First-principles data

## Hg1 Li4 Pb1 Rh2 in R3m
DFT-PBE results
volume: 16 A^3/atom

## CrTiN2 in P4/mmm
PET-OMat-S (machine-learned potential) results
volume: 9 A^3/atom

## BaSrNb2O6 in P4/mmm
DFT-r2SCAN results
volume: 13 A^3/atom

## Li1 Mg1 Pt4 in P-6
DFT-PBEsol results
formation energy from the elements: -0.5 eV per atom

## Co1 Fe1 Ni2 in Pmm2, -1% isotropic strain within the (001) plane
DFT-PBE results
D(E) averaged from about 0.2 eV below to about 0.2 eV above EF: 0.710 states/eV per atom
spin polarization around the Fermi energy: -55.61 %
maximum site-projected spin moment: 2.737 Bohr magnetons

## ordered KTa0.5Nb0.5O3 in P4mm, -2% isotropic strain within the (001) plane
DFT-PBE results
strain perpendicular to the (001) plane: 4.365 %

## ordered Sc0.8In0.2N in C2/m
DFT-PBEsol results
computed bandgap energy: 0.7 eV

## rhombohedral AgBiSe2
DFT-PBE results
lattice parameter a: 4.198 Å
c-axis lattice parameter: 19.86 Å
density: 7.805 g/cm3
⟨dNN⟩: 2.911 Å
measured: a = 4.165, c = 19.793 Å (diffraction); AgBiSe2 (P-3m1): density = 7.95 g/cm³ (300 K, X-ray density)

## Ga3 N6 Sc2 Y1 in Cm
DFT-PBE results
remark: doubtful: it includes the strain energy of another functional's geometry
formation energy from the elements: -0.9 eV per atom

## ordered Hg0.5Zn0.5S in Cm, (010) biaxial strain, ε∥ = +1.5%, ε⊥ = 0
PBE0@PBE results
computed minimum direct band gap: 1.989 eV

## Br2 Mo1 N2 Ta1 in P-6m2
SevenNet-l3i5 (machine-learned potential) results
remark: doubtful: it includes the strain energy of another functional's geometry
formation energy from the elements: 0.1 eV per atom

## ZrSSe, sheet, -1.6% biaxial strain in its plane
WC results
CBM effective mass: 0.34 m0

## Al2 C1 Os6 in P4/mmm
MACE-MPA-0 (machine-learned potential) results
B0: 284 GPa

## cubic SrTiO3 in Pm-3m, +0.8% strain applied along the [111] axis
PBE+U results
remark: without LO-TO splitting
highest Γ-point phonon frequency: 531 cm^-1
measured: unstrained SrTiO3 (cubic perovskite, Pm-3m): highest zone-centre phonon = 544 cm⁻¹ (single crystal, 300 K, infrared ellipsometry)

## Bi1 Sb3 Se1 Te5 in Cm
PBE+D3(BJ) results
lattice parameter a: 15.23 Å
cell parameter along the b axis: 4.219 Å
c-axis lattice parameter: 9.473 Å
density: 7.062 g/cm3
⟨dNN⟩: 2.879 Å
angle between the a and c axes of the conventional cell: 93.94 deg

## ordered NiGe0.125Si0.875 in Pm
DFT-PBE results
volume: 12 A^3/atom